First-principles data

Q: What does HSE06 give for copper germanium sulfide (space group Imm2, #44) (remark: doubtful: it includes the strain energy of another functional's geometry)?
A: The formation energy is -0.43 eV per atom.
In the lab, Cu2GeS3 (Cc) shows a formation enthalpy of -213.7 kJ/mol (298 K, EMF).

Q: What does SevenNet-l3i5 (machine-learned potential) give for Cs2SbOF5 (space group I4mm)?
A: The volume is 23.2 Å³ per atom.

Task: estimate the HISS result for ditantalum silicide (space group I4/mcm, #140).
Answer: theoretical band gap 0.00 eV
Experimentally, it has a band gap of 0 eV (metallic, no gap).

Task: estimate the BEEF-vdW result for ordered Sn0.25Ge0.75S0.5Se1.5 (space group Pm, #6).
Answer: density of states within about 0.4 eV of the Fermi level 0.276 states/eV per atom

Task: estimate the r²SCAN+SOC result for SrCo2In2 (space group I4/mmm, #139) (on the lattice of SrIr2In2).
Answer: density of states within about 0.2 eV of the Fermi level 0.866 states/eV per atom, largest spin moment on one atom 1.807 μB and largest orbital moment on one atom, in size 0.117 μB

Q: What does LDA give for Ta3CuAl2 (space group P2/m, #10) (remark: doubtful: it includes the strain energy of another functional's geometry)?
A: The formation energy is -0.10 eV per atom.

Q: What does TM give for zinc telluride (space group F-43m, #216)?
A: The volume is 27.8 Å³ per atom.
Experiment gives ZnTe (F-43m) a volume of 28.08 Å³/atom (diffraction).

Task: estimate the PET-OMAD-S (machine-learned potential) result for rock-salt InSe (space group Fm-3m) (+1.5% biaxial strain in the (001) plane) (remark: without LO-TO splitting).
Answer: highest zone-center phonon frequency 118 cm⁻¹
As measured, unstrained InSe (γ (3R), R3m) has a highest zone-centre phonon of 225 cm⁻¹ (single crystal, A1 nonpolar mode, Raman scattering).

Q: What does MACE-MPA-0 (machine-learned potential) give for Hf2SiP3 (space group P-4m2, #115)?
A: The bulk modulus is 146 GPa.

Q: What does SevenNet-l3i5 (machine-learned potential) give for CuGa3As2Te2 (space group P-4m2, #115)?
A: The volume is 25.9 Å³ per atom.

Task: estimate the HSEsol result for TaTi3C2 (space group Pm).
Answer: theoretical band gap 0.00 eV

Q: What does BLYP give for SrCuO2 (space group P4/mmm, #123) (on the lattice of CaCuO2)?
A: The net magnetic moment is 0.00 μB per atom.